Simulation summary

Compound & Symmetry & Method & Volume [Å3/atom] & measured \\
\hline
AuPd$_{2}$Y$_{3}$ & #65 & r2SCAN meta-GGA & 22.0 & - \\
C$_{38}$H$_{36}$ & #2 & r²SCAN+rVV10 & 9.0 & volume 9.43 Å³/atom (90 K, diffraction) \\
Ag$_{4}$Al$_{3}$MgY$_{2}$ & #115 & r2SCAN meta-GGA & 20.4 & - \\
Y2RuSi & Amm2 & r2SCAN meta-GGA & 21.9 & - \\